First-principles data

PBEsol+DMFT predicts that the tetragonal SnCoRh2 (100) surface (space group I4/mmm, No. 139) (6.0 Å thick film) has a highest long-lived on-site d-electron moment in the paramagnetic (PM) phase of 1.855 Bohr magnetons and an instantaneous d-shell moment (maximum over sites) of 2.000 Bohr magnetons. In experiments on Cd0.5Zn0.5S0.5Se0.5 (wurtzite, P63mc), the band gap is 2.43 eV (film, 300 K, optical transmission). evGW0@PBEsol gives tetragonal ZnCdSSe (space group P-4m2, No. 115) a theoretical maximum bandgap in the neighbourhood of the Fermi energy of 1.759 eV and a theoretical ε(lowest unoccupied) − ε(highest occupied) of 1.759 eV.